First-principles data

Q: What does r2SCAN+rVV10 give for BaSnF4 (space group P4/nmm)?
A: The highest Γ-point phonon frequency without LO–TO splitting is 457 1/cm, the Raman shift of the strongest line from 120 to 400 cm⁻¹ is 147 1/cm, the scattering efficiency S of the strongest band at Raman shifts from 120 to 400 cm⁻¹ is 60.1 10⁻⁹ per cm and steradian, the total Raman scattering efficiency in the 120–400 cm⁻¹ range (excluding LO modes) is 95.2 10⁻⁹ per cm and steradian and the area of the most intense Raman band in the 120–400 cm⁻¹ range as a percentage of the full-spectrum area is 20 %.
Experiment gives BaSnF4 (P4/nmm) a highest zone-centre phonon of 467 cm⁻¹ (powder, Raman at ambient pressure).

Task: estimate the r2SCAN result for tetragonal BaAuTl3 (space group I4mm).
Answer: highest Γ-point phonon frequency without LO–TO splitting 114 1/cm, lowest optical phonon frequency 21 1/cm and frequency ω for in-phase motion of barium and its periodic copies 59 1/cm

Q: What does r2SCAN give for tetragonal Li2AuSn2 (space group I41/amd)?
A: The highest Γ-point phonon frequency without LO–TO splitting is 329 1/cm, the lowest optical phonon frequency is 50 1/cm and the rms vibrational wavenumber is 189 1/cm.

Q: What does r2SCAN give for trigonal NaLu2AuO4 (space group P-3m1)?
A: The highest Γ-point phonon frequency without LO–TO splitting is 655 1/cm, the frequency ω of the phonon with the highest Raman intensity is 398 1/cm, the scattering efficiency S of the strongest band at Raman shifts above 50 cm⁻¹ is 71.7 10⁻⁹ per cm and steradian, the combined scattering efficiency of all Raman peaks above 50 cm⁻¹ (longitudinal optical phonons omitted) is 172.5 10⁻⁹ per cm and steradian and the integrated intensity of the strongest Raman peak relative to the total above 50 cm⁻¹ (LO modes excluded) is 42 %.

Q: What does r2SCAN give for SbOF (space group Pnma)?
A: The highest Γ-point phonon frequency without LO–TO splitting is 641 1/cm, the Raman shift of the strongest line from 120 to 400 cm⁻¹ is 247 1/cm, the scattering efficiency S of the strongest band at Raman shifts from 120 to 400 cm⁻¹ is 152.0 10⁻⁹ per cm and steradian, the total Raman scattering efficiency in the 120–400 cm⁻¹ range (excluding LO modes) is 334.5 10⁻⁹ per cm and steradian and the area of the most intense Raman band in the 120–400 cm⁻¹ range as a percentage of the full-spectrum area is 28 %.

Task: estimate the r2SCAN result for Ca2Ga2As2S (space group P-3m1).
Answer: highest Γ-point phonon frequency without LO–TO splitting 283 1/cm, ν (strongest IR line) 224 1/cm, IR intensity ratio I_max/ΣI 47 %, I_IR of the most intense line 1326 km/mol per formula unit and volume-normalised total infrared band strength 17.74 km/mol per Å³

Q: What does r2SCAN give for rhombohedral YBiI6 (space group R3)?
A: The highest Γ-point phonon frequency without LO–TO splitting is 170 1/cm, the frequency ω of the phonon with the highest Raman intensity is 108 1/cm, the scattering efficiency S of the strongest band at Raman shifts above 50 cm⁻¹ is 1177.8 10⁻⁹ per cm and steradian, the combined scattering efficiency of all Raman peaks above 50 cm⁻¹ (longitudinal optical phonons omitted) is 2637.4 10⁻⁹ per cm and steradian and the integrated intensity of the strongest Raman peak relative to the total above 50 cm⁻¹ (LO modes excluded) is 45 %.

Q: What does r2SCAN+rVV10 give for tetragonal Cs2GeBr2F4 (space group I4/mmm)?
A: The highest Γ-point phonon frequency without LO–TO splitting is 576 1/cm, the Raman shift of the strongest line from 120 to 400 cm⁻¹ is 172 1/cm, the scattering efficiency S of the strongest band at Raman shifts from 120 to 400 cm⁻¹ is 215.6 10⁻⁹ per cm and steradian, the total Raman scattering efficiency in the 120–400 cm⁻¹ range (excluding LO modes) is 229.8 10⁻⁹ per cm and steradian and the area of the most intense Raman band in the 120–400 cm⁻¹ range as a percentage of the full-spectrum area is 62 %.

Task: estimate the r2SCAN result for tetragonal SrSnF4 (space group P4/nmm).
Answer: highest Γ-point phonon frequency without LO–TO splitting 474 1/cm, Raman shift of the strongest line from 120 to 400 cm⁻¹ 150 1/cm, scattering efficiency S of the strongest band at Raman shifts from 120 to 400 cm⁻¹ 47.2 10⁻⁹ per cm and steradian, total Raman scattering efficiency in the 120–400 cm⁻¹ range (excluding LO modes) 65.2 10⁻⁹ per cm and steradian and area of the most intense Raman band in the 120–400 cm⁻¹ range as a percentage of the full-spectrum area 21 %

Q: What does r2SCAN give for thiogallate-type CdAl2S4?
A: The highest Γ-point phonon frequency without LO–TO splitting is 449 1/cm, the Raman shift of the strongest line from 120 to 400 cm⁻¹ is 212 1/cm, the scattering efficiency S of the strongest band at Raman shifts from 120 to 400 cm⁻¹ is 630.1 10⁻⁹ per cm and steradian, the total Raman scattering efficiency in the 120–400 cm⁻¹ range (excluding LO modes) is 715.2 10⁻⁹ per cm and steradian and the area of the most intense Raman band in the 120–400 cm⁻¹ range as a percentage of the full-spectrum area is 72 %.
Experiment gives it a highest zone-centre phonon of 446.9 cm⁻¹ (single crystal, Raman scattering at room temperature).

Task: estimate the r2SCAN result for orthorhombic GaPH2I2 (space group C2221).
Answer: highest Γ-point phonon frequency without LO–TO splitting 2455 1/cm, Raman shift of the strongest line from 120 to 400 cm⁻¹ 192 1/cm, scattering efficiency S of the strongest band at Raman shifts from 120 to 400 cm⁻¹ 571.2 10⁻⁹ per cm and steradian, total Raman scattering efficiency in the 120–400 cm⁻¹ range (excluding LO modes) 786.5 10⁻⁹ per cm and steradian and area of the most intense Raman band in the 120–400 cm⁻¹ range as a percentage of the full-spectrum area 29 %

Q: What does r2SCAN give for La3B2N3 (space group P2/m)?
A: The highest Γ-point phonon frequency without LO–TO splitting is 1237 1/cm, the lowest optical phonon frequency is 95 1/cm and the rms vibrational wavenumber is 438 1/cm.

Task: estimate the r2SCAN result for HgIn2S4 (space group Fd-3m).
Answer: highest Γ-point phonon frequency without LO–TO splitting 351 1/cm, ν (strongest IR line) 209 1/cm, IR intensity ratio I_max/ΣI 78 %, I_IR of the most intense line 2528 km/mol per formula unit and volume-normalised total infrared band strength 19.85 km/mol per Å³

Q: What does r2SCAN give for tetragonal VSiP (space group P4/nmm)?
A: The highest Γ-point phonon frequency without LO–TO splitting is 543 1/cm, the lowest optical phonon frequency is 146 1/cm and the rms vibrational wavenumber is 308 1/cm.

Q: What does r2SCAN give for LuOCl (space group R-3m)?
A: The highest Γ-point phonon frequency without LO–TO splitting is 509 1/cm, the Raman shift of the strongest line from 120 to 400 cm⁻¹ is 138 1/cm, the scattering efficiency S of the strongest band at Raman shifts from 120 to 400 cm⁻¹ is 95.8 10⁻⁹ per cm and steradian, the total Raman scattering efficiency in the 120–400 cm⁻¹ range (excluding LO modes) is 162.1 10⁻⁹ per cm and steradian and the area of the most intense Raman band in the 120–400 cm⁻¹ range as a percentage of the full-spectrum area is 35 %.

Task: estimate the r2SCAN result for cubic Hf6Cu8Be15 (space group Fm-3m).
Answer: highest Γ-point phonon frequency without LO–TO splitting 602 1/cm, lowest optical phonon frequency 89 1/cm and rms vibrational wavenumber 362 1/cm

Q: What does r2SCAN give for Li9Y (space group R-3m)?
A: The highest Γ-point phonon frequency without LO–TO splitting is 318 1/cm, the lowest optical phonon frequency is 30 1/cm and the frequency ω for in-phase motion of yttrium and its periodic copies is 54 1/cm.

Task: estimate the r2SCAN result for rhombohedral ZnTiWO6 (space group R3).
Answer: highest Γ-point phonon frequency without LO–TO splitting 925 1/cm, Raman shift of the strongest line from 120 to 400 cm⁻¹ 226 1/cm, scattering efficiency S of the strongest band at Raman shifts from 120 to 400 cm⁻¹ 1852.7 10⁻⁹ per cm and steradian, total Raman scattering efficiency in the 120–400 cm⁻¹ range (excluding LO modes) 7806.1 10⁻⁹ per cm and steradian and area of the most intense Raman band in the 120–400 cm⁻¹ range as a percentage of the full-spectrum area 19 %

Task: estimate the r2SCAN result for tetragonal YAg2Si2 (space group I4/mmm).
Answer: highest Γ-point phonon frequency without LO–TO splitting 490 1/cm, lowest optical phonon frequency 88 1/cm and frequency ω for in-phase motion of yttrium and its periodic copies 117 1/cm

Q: What does r2SCAN+rVV10 give for orthorhombic CsInCl4 (space group Pnma)?
A: The highest Γ-point phonon frequency without LO–TO splitting is 354 1/cm, the Raman shift of the strongest line from 120 to 400 cm⁻¹ is 322 1/cm, the scattering efficiency S of the strongest band at Raman shifts from 120 to 400 cm⁻¹ is 144.9 10⁻⁹ per cm and steradian, the total Raman scattering efficiency in the 120–400 cm⁻¹ range (excluding LO modes) is 317.8 10⁻⁹ per cm and steradian and the area of the most intense Raman band in the 120–400 cm⁻¹ range as a percentage of the full-spectrum area is 25 %.

Task: estimate the r2SCAN result for tetragonal SrMg3Ge (space group I4mm).
Answer: highest Γ-point phonon frequency without LO–TO splitting 286 1/cm, lowest optical phonon frequency 104 1/cm and frequency ω for in-phase motion of strontium and its periodic copies 94 1/cm

Task: estimate the r2SCAN+rVV10 result for AlPO4 (space group C2221).
Answer: highest Γ-point phonon frequency without LO–TO splitting 1210 1/cm, Raman shift of the strongest line from 120 to 400 cm⁻¹ 289 1/cm, scattering efficiency S of the strongest band at Raman shifts from 120 to 400 cm⁻¹ 14.9 10⁻⁹ per cm and steradian, total Raman scattering efficiency in the 120–400 cm⁻¹ range (excluding LO modes) 32.0 10⁻⁹ per cm and steradian and area of the most intense Raman band in the 120–400 cm⁻¹ range as a percentage of the full-spectrum area 18 %

Q: What does r2SCAN give for monoclinic KLuZrSe4 (space group P2/m)?
A: The highest Γ-point phonon frequency without LO–TO splitting is 227 1/cm.

Task: estimate the r2SCAN+rVV10 result for rhombohedral Tl2TeCl6 (space group R-3).
Answer: highest Γ-point phonon frequency without LO–TO splitting 299 1/cm, Raman shift of the strongest line from 120 to 400 cm⁻¹ 136 1/cm, scattering efficiency S of the strongest band at Raman shifts from 120 to 400 cm⁻¹ 1456.8 10⁻⁹ per cm and steradian, total Raman scattering efficiency in the 120–400 cm⁻¹ range (excluding LO modes) 3404.9 10⁻⁹ per cm and steradian and area of the most intense Raman band in the 120–400 cm⁻¹ range as a percentage of the full-spectrum area 43 %

Task: estimate the r2SCAN result for tetragonal ZnSeO4 (space group I-4).
Answer: highest Γ-point phonon frequency without LO–TO splitting 866 1/cm, frequency ω of the phonon with the highest Raman intensity 866 1/cm, scattering efficiency S of the strongest band at Raman shifts above 50 cm⁻¹ 251.8 10⁻⁹ per cm and steradian, combined scattering efficiency of all Raman peaks above 50 cm⁻¹ (longitudinal optical phonons omitted) 438.5 10⁻⁹ per cm and steradian and integrated intensity of the strongest Raman peak relative to the total above 50 cm⁻¹ (LO modes excluded) 57 %

Task: estimate the r2SCAN result for Hf6RuBe22 (space group Fm-3m).
Answer: highest Γ-point phonon frequency without LO–TO splitting 636 1/cm and lowest optical phonon frequency -62 1/cm

Q: What does r2SCAN give for tetragonal Ca3Sc5Al4 (space group P4/mmm)?
A: The highest Γ-point phonon frequency without LO–TO splitting is 289 1/cm, the lowest optical phonon frequency is 52 1/cm and the frequency ω for in-phase motion of calcium and its periodic copies is 94 1/cm.

Task: estimate the r2SCAN result for YbNi2B2C (space group I4/mmm).
Answer: highest Γ-point phonon frequency without LO–TO splitting 1292 1/cm, lowest optical phonon frequency 117 1/cm and rms vibrational wavenumber 478 1/cm

Task: estimate the r2SCAN result for rhombohedral Ca2AlNbO6 (space group R-3).
Answer: highest Γ-point phonon frequency without LO–TO splitting 850 1/cm, Raman shift of the strongest line from 700 to 1400 cm⁻¹ 850 1/cm, scattering efficiency S of the strongest band at Raman shifts from 700 to 1400 cm⁻¹ 263.6 10⁻⁹ per cm and steradian, total Raman scattering efficiency in the 700–1400 cm⁻¹ range (excluding LO modes) 263.6 10⁻⁹ per cm and steradian and area of the most intense Raman band in the 700–1400 cm⁻¹ range as a percentage of the full-spectrum area 42 %

Task: estimate the r2SCAN+rVV10 result for trigonal Cs3Bi2Cl9 (space group P-3m1).
Answer: highest Γ-point phonon frequency without LO–TO splitting 291 1/cm, Raman shift of the strongest line from 120 to 400 cm⁻¹ 291 1/cm, scattering efficiency S of the strongest band at Raman shifts from 120 to 400 cm⁻¹ 494.8 10⁻⁹ per cm and steradian, total Raman scattering efficiency in the 120–400 cm⁻¹ range (excluding LO modes) 850.7 10⁻⁹ per cm and steradian and area of the most intense Raman band in the 120–400 cm⁻¹ range as a percentage of the full-spectrum area 33 %

Task: estimate the r2SCAN+rVV10 result for PdO2 (space group Pnnm).
Answer: highest Γ-point phonon frequency without LO–TO splitting 687 1/cm, frequency ω of the phonon with the highest Raman intensity 263 1/cm, scattering efficiency S of the strongest band at Raman shifts above 50 cm⁻¹ 82519.9 10⁻⁹ per cm and steradian, combined scattering efficiency of all Raman peaks above 50 cm⁻¹ (longitudinal optical phonons omitted) 127801 10⁻⁹ per cm and steradian and integrated intensity of the strongest Raman peak relative to the total above 50 cm⁻¹ (LO modes excluded) 65 %

Q: What does r2SCAN give for CaCu5-type YCu5?
A: The highest Γ-point phonon frequency without LO–TO splitting is 265 1/cm, the lowest optical phonon frequency is 51 1/cm and the frequency ω for in-phase motion of yttrium and its periodic copies is 115 1/cm.